MgNi3C (space group Pm-3m) was studied in DFT (PBE), where its mean atomic volume equals 11.1 Å3/atom.
CsErZnTe3 (space group Cmcm) was studied in rVV10, where its heat of formation equals -1.07 eV/atom.
Ag3CuS2 (space group I41/amd) was studied in optB88-vdW, where its heat of formation equals -0.08 eV/atom.
Na3WO4Cl (space group P4/nmm) was studied in DFT-LDA, where its lattice constant a equals 7.328 Å and its lattice parameter c equals 5.195 Å. In experiments on it, a = 7.518, c = 5.36 Å (293 K, diffraction).
Ru2TiGe (space group Fm-3m) was studied in DFT-LDA, where its lattice constant a equals 5.969 Å. In the lab, it shows a = 6.034 Å (polycrystal, 300 K, powder X-ray diffraction).
α-lithium zinc phosphate was studied in HSE06+D3, where its total (electronic + ionic) dielectric constant equals 5.5.
helvite (Be3Mn4Si3O12S) was studied in PBE0, where its computed bandgap equals 5.48 eV.
CaCu5-type lanthanum pentanickel (space group P6/mmm) was studied in DFT (PBEsol), where its heat of formation equals -0.26 eV/atom. When it is measured, the formation enthalpy is -159.1 kJ/mol, or -0.2748 eV/atom (298 K, HCl solution calorimetry).
Within r2SCAN0, Sc2Al (space group P63/mmc) is found to have a net magnetization of 0.26 Bohr magnetons per atom.
uranium diarsenide (UAs2) (space group P4/nmm) was studied in HSE06+D3 (remark: in its own antiferromagnetic order), where its net magnetization equals 0.00 Bohr magnetons per atom.
Within RPBE, HoIr (space group Pm-3m) is found to have a heat of formation of -0.82 eV/atom. In the lab, it shows a formation enthalpy of -161 kJ/mol (298 K, high temperature calorimetry).
chalcopyrite AgFeSe2 (space group I-42d) was studied in r2SCANh (remark: in its own antiferromagnetic order), where its net magnetization equals 0.00 Bohr magnetons per atom.